ordered W₀.₅Mo₀.₅Te₂ [P6̄m2, hexagonal] | GW (G0W0@PBE) | computed energy band gap 1.05 eV
InAuO [Cmme, orthorhombic] | hybrid DFT (HSE06) | computed energy band gap 0.00 eV
A15 Mo₃Ga | PW91 | computed energy band gap 0.00 eV [expt.: band gap = 0 eV (a metal, no gap)]
ordered NaTa₀.₅Nb₀.₅O₃ [P4/m, tetragonal] | mBJ | computed energy band gap 2.97 eV
Co₃PtSi₄ [R3, rhombohedral] | DFT-PBEsol | computed energy band gap 0.00 eV
NaPSeTe [P3m1, trigonal] | DFT-PBEsol (remark: doubtful: the gap is so narrow that the bands may be crossed or inverted) | computed energy band gap 0.13 eV
columbium carbide [F4̄3m, cubic], P = 10 GPa | DFT (r2SCAN) | computed energy band gap 0.00 eV [expt.: NbC (Fm-3m) at ambient pressure: band gap = 0 eV (a metal, no gap)]
Ba₂OBr₂ [Cmmm, orthorhombic] | HSE06@PBE | computed energy band gap 4.42 eV
AlSi₂TaO₈ [I4̄m2, tetragonal], at the lattice parameters of ScSi₂TaO₈ | DFT-PBEsol | computed energy band gap 3.60 eV
yttrium orthotantalate [P4̄m2, tetragonal] | DFT-PBE | computed energy band gap 2.43 eV [expt.: YTaO4 (phase not stated): optical gap = 5.1 eV (undoped, absorption and luminescence spectra)]
cotunnite-type barium diiodide | PBE0 | computed energy band gap 5.17 eV
Mg₂AsI [P3m1, trigonal] | GW (G0W0@PBE) | computed energy band gap 2.52 eV
AgAuO [Cmme, orthorhombic], [100] axis strained uniaxially by +0.8% | PBE0@PBE | computed energy band gap 2.30 eV
cubic SrZrO3 [Pm-3m] | HSE06@PBE | computed energy band gap 5.24 eV
ordered Hf₀.₅Zr₀.₅O₂ [P4̄m2, tetragonal] | GW (G0W0@PBE) | computed energy band gap 5.86 eV
ordered Ta₀.₅Nb₀.₅Ru [P4mm, tetragonal], P = 8 GPa | DFT (r2SCAN) | computed energy band gap 0.00 eV
Hf2TiMoSi4 [Pm] | DFT-PBE | computed energy band gap 0.00 eV
Zr2S3Se [P3m1] | PBE+D3(BJ) | computed energy band gap 0.44 eV
Tl₂As₂SnS₆ [P3̄, trigonal], +1.2% biaxial strain parallel to (0001) | HSE06@PBE | computed energy band gap 1.49 eV [expt.: unstrained Tl2As2SnS6 (P-3): optical gap = 1.68 eV (at an unstated temperature, by diffuse reflectance)]
InGaAlP₃ [P3m1, trigonal], -1% biaxial strain parallel to (101̄0) | DFT-PBEsol | computed energy band gap 1.05 eV
CsYO₂ [P6₃/mmc, hexagonal] | mBJ | computed energy band gap 3.77 eV
AuCuSn2 [P-3m1], -1.6% biaxial strain in the (10-10) plane | DFT-PBEsol | computed energy band gap 0.00 eV
Y2O2Se [I4/mmm] | DFT (r2SCAN) | computed energy band gap 2.68 eV
MgBi₂TiO₆ [R3, rhombohedral], -1.6% biaxial strain parallel to (0001) | DFT (LDA) | computed energy band gap 2.60 eV